Calculated properties

GGA-PBE predicts that the (110) surface of Si2SnGe (P4/mmm) (8.2 Å film) has a calculated electronic band gap of 0.0 eV.
revTPSS predicts that a (100)-oriented surface of Ga2AlSbAs2 (Imm2) (8.3 Å thick) has an electron affinity χ of 4.1 eV.
PBE+D3(BJ) predicts that a two-dimensional crystal of MgPbO2 (P4mm) (4 monolayers) (remark: doubtful) has an E_vac − E_VBM of 4.3 eV.
GGA-PBE gives Ta substituting for Hf (site 2 of 2) in Hf3ZrO8 (Pmm2) (1 in 6) a net spin magnetisation per cell of 0.978 μB and a largest local spin magnetic moment μ_spin of 0.652 μB.
HSE06@PBE predicts that a neutral vacancy on the oxygen sublattice (VO) (next to 3 Sn) in Sn3SiO8 (R-3) (24-site supercell) has a calculated largest energy gap near the Fermi level of 1.998 eV and a calculated E_gap (HOMO-LUMO) of 1.998 eV.
r2SCAN meta-GGA predicts that a (11-20)-oriented surface of Hf2TiCN2 (P3m1) (6.3 Å thick) has a work function of 3.4 eV.
r²SCAN+rVV10 predicts that a neutral vacancy on the aluminum sublattice (VAl) (site 2 of 2) in GaAl3O6 (R-3) (40-site supercell) has a calculated largest energy gap near the Fermi level of 4.297 eV and a calculated E_gap (HOMO-LUMO) of 0.202 eV. Experiment gives GaAl3O6 (alloy, R-3c) a band gap of 7.88 eV (film, XPS energy-loss onset).
MS2 gives a (001)-oriented surface of rock-salt lithium fluoride (17.6 Å thick) an E_vac − E_VBM of 7.9 eV. When LiF (Fm-3m) is measured, the ionisation energy is 12.3 eV (approximate; called work function, vacuum level to valence band top).
GGA-PBE predicts that Cs3TlPb4Br12 (Pm) has an effective mass of electrons of 0.64 m0.
GGA-PBEsol predicts that a (110)-oriented surface of rock-salt barium monotelluride (Fm-3m) (4.9 Å thick) has a surface energy σ of 0.5 J m⁻².
r2SCAN meta-GGA gives N substituting for O (site 1 of 3) in B-Ta2O5 (C2/c) (10% N) a calculated largest energy gap near the Fermi level of 1.725 eV and a calculated E_gap (HOMO-LUMO) of 0.648 eV. As measured, undoped Ta2O5 (Amm2) has a band gap of 4.0 eV (powder, diffuse reflectance).
r2SCAN meta-GGA gives hafnium on the scandium site (HfSc) in NaCl-type scandium monophosphide (1 in every 16 substituted) a ΔE_sub of 0.2 eV.
GGA-PBEsol gives niobium on the titanium site (NbTi) in TiSi2O6 (C2) (1 in every 4 substituted) a net spin magnetisation per cell of 1 μB and a largest local spin magnetic moment μ_spin of 0.616 μB.
GGA-PBEsol gives F substituting for O (next to 1 W) in WO3 (P-421m) (4.17% F) a calculated largest energy gap near the Fermi level of 0.669 eV and a calculated E_gap (HOMO-LUMO) of 0.000 eV. In the lab, undoped WO3 (P21/c) shows a band gap of 2.7 eV.
MACE-MPA-0 (machine-learned potential) predicts that P substituting for Se (site 2 of 2) in Zn5S2Se2Te (Imm2) (1 in 6) has a ΔE_sub of 1.2 eV.
MACE-MPA-0+D3(BJ) (machine-learned potential) predicts that a (010)-oriented surface of ScCu2AlO4 (C2/m) (4.5 Å thick) has a surface energy σ of 1.4 J m⁻².
GGA-PBEsol predicts that a (100)-oriented surface of rutile titanium(IV) oxide (P42/mnm) (13.8 Å thick) has a surface energy σ of 0.8 J m⁻². Experiment gives TiO2 (rutile, P42/mnm) a mean surface energy of 2.2 J/m² (anhydrous surface).
PBE+U predicts that V substituting for Ti in SrTiO3 (Cm) (under +0.75% of biaxial strain in the (11-20) plane, 25% V) has a net spin magnetisation per cell of 1 μB and a largest local spin magnetic moment μ_spin of 0.962 μB.
GGA-PBEsol gives a (100)-oriented surface of trirutile cobalt(II) antimonate (7.0 Å thick) a density of states N(E) averaged over approximately EF ± 0.2 eV of 0.297 states/eV per atom, an electron spin polarization in an energy window around EF of -78.58 % and a largest local spin magnetic moment μ_spin of 2.612 μB.
GGA-PBEsol gives a (100)-oriented surface of NaLiAsPN4 (I-4) (9.9 Å thick) an E_vac − E_VBM of 4.5 eV.
GGA-PBE predicts that a (111)-oriented surface of vacancy-ordered double perovskite caesium hexachloromolybdate(IV) (6.1 Å thick) has a calculated electronic band gap of 0.0 eV.
GFN1-xTB (tight binding) gives the neutral carbon self-interstitial (C_i) in Si3CGe2 (P3m1) (24-site supercell) a density of states N(E) averaged over approximately EF ± 0.4 eV of 0.289 states/eV per atom.
GGA-PBE predicts that SnPbSe2 (P4/mmm) (remark: doubtful: it includes the strain energy of another functional's geometry) has a PbSe–SnSe mixing energy (Fm-3m endmembers as reference) of 6.775 meV atom⁻¹.
DFT-LDA gives a (11-20)-oriented surface of TiWC2 (R-3m) (7.6 Å thick) an average nearest-neighbor distance of 2.064 Å, a height difference between the highest and lowest nuclei in the film of 6.128 Å and a closest atom–atom distance of 1.994 Å.
PBE+D4 predicts that AlIn3P2As2 (Fmm2) has a harmonic average of the effective mass of holes over crystal directions of 0.125 m0.
GGA-PBEsol gives w-BN (P63mc) a unit-cell edge length a of 2.540 Å, a c of 4.202 Å, a crystal density of 3.510 g/cm^3, an average nearest-neighbor distance of 1.559 Å and a closest atom–atom distance of 1.559 Å. When it is measured, a = 2.55, c = 4.215 Å (wurtzite (B4), X-ray powder diffraction) and the density is 3.49 g/cm³ (w-BN, wurtzite-like).
PBE+D3(BJ) gives a two-dimensional crystal of TiSn2S6 (C2/m) (thickness 1 layer) a calculated electronic band gap of 0.6 eV.
GGA-PBE predicts that a (001)-oriented surface of tungsten monocarbide (Cmcm) (4.5 Å thick) (remark: doubtful: it includes the strain energy of another functional's geometry) has a surface energy σ of 3.4 J m⁻². In the lab, WC (P-6m2) shows a mean surface energy of 2.8 J/m².
PET-OMat-S (machine-learned potential) gives Ni2SiGe (Pmc21) a B0 of 148 GPa.
GGA-PBEsol gives a (010)-oriented surface of indium(II) selenide (Pnnm) (22.1 Å thick) a work function of 4.3 eV. Experimentally, InSe (R3m) has a work function of 4.5 eV ((001) face, XPS secondary-electron cutoff).
PBE+D3(BJ) predicts that the neutral antimony self-interstitial (Sb_i) in Sb4STe5 (P1) (30-site supercell) has a maximum host-atom displacement of 2.669 Å.
RPBE predicts that C substituting for N (site 1 of 8) in SnGe3Si2N8 (Pm) (6.25% C) has a calculated E_gap (HOMO-LUMO) of 0.525 eV.